Within r2SCAN+rVV10, vanadium arsenide in P6₃/mmc is found to have a volume of 16.1 Å³ per atom.

Within r2SCAN+rVV10, ScRu2 in P63/mmc is found to have a volume of 16.0 Å³ per atom.

Au₃BiN₂₀O₅₆ in P1̄ was studied in HSE06+D3, where its volume equals 13.4 Å³ per atom.

Al₁₅O₃₂PdZn₈ in C2/m was studied in r2SCANh, where its volume equals 9.5 Å³ per atom.

Cu₂Mg in Fd3̄m was studied in DFT-r2SCAN, where its volume equals 14.0 Å³ per atom. Measurements on it find a volume of 14.42 Å³/atom (diffraction).

tetragonal boropollucite BCsO₆Si₂ was studied in DFT-r2SCAN, where its volume equals 13.8 Å³ per atom. As measured, it has a volume of 13.66 Å³/atom (diffraction).

1T-manganese diselenide was studied in DFT-r2SCAN, where its volume equals 22.2 Å³ per atom. Experiment gives MnSe2 (Pa-3) a volume of 22.02 Å³/atom (diffraction).

Be₈FeGe₃P₁₆Si₄ in I4̄ was studied in HSEsol, where its volume equals 16.7 Å³ per atom.

Within DFT-r2SCAN, Mo₃Ta₂ in I4/mmm is found to have a volume of 16.5 Å³ per atom.

AlNaO₈Ti₃ in Cm was studied in DFT-r2SCAN, where its volume equals 10.7 Å³ per atom.

Within r2SCAN+rVV10, Gd2TiO5 in Pnma is found to have a volume of 13.8 Å³ per atom.

Within DFT-r2SCAN, CaCu in P21/m is found to have a volume of 23.6 Å³ per atom.

Within DFT-r2SCAN, Cr₅Rh in P4/mmm is found to have a volume of 13.2 Å³ per atom.

SSb₂Te₂ in R3̄m was studied in r2SCAN+rVV10, where its volume equals 30.1 Å³ per atom.

Al₃Ga in Pm3̄m was studied in DFT-r2SCAN, where its volume equals 16.1 Å³ per atom.

Cu₁₁LiNb₄Te₁₆ in I4̄2m was studied in HSEsol, where its volume equals 26.2 Å³ per atom.

Fe₂Ge₃Mn in Cmmm was studied in DFT-r2SCAN, where its volume equals 14.7 Å³ per atom.

strontium in Pm3̄m (no spin) was studied in DFT-r2SCAN, where its volume equals 58.2 Å³ per atom. In the lab, Sr (Fm-3m) shows a volume of 56.32 Å³/atom (diffraction).

Within DFT-r2SCAN, glaserite-type O₈Rb₃V₂Y is found to have a volume of 17.5 Å³ per atom.

Within r2SCAN+rVV10, Sr3SiO in Pnma is found to have a volume of 25.3 Å³ per atom. Measurements on it find a volume of 25.54 Å³/atom (diffraction).

Pb₈Sn₇TaTe₁₆ in Cm was studied in r2SCAN+rVV10, where its volume equals 32.8 Å³ per atom.

C16 Zr2Ni in I4/mcm was studied in r2SCAN+rVV10, where its volume equals 18.1 Å³ per atom. As measured, it has a volume of 18.32 Å³/atom (diffraction).

Within DFT-r2SCAN, Ca₃In₄Mg₄ in Immm is found to have a volume of 26.9 Å³ per atom.

Within DFT-r2SCAN, CaInN in P4/nmm is found to have a volume of 18.3 Å³ per atom.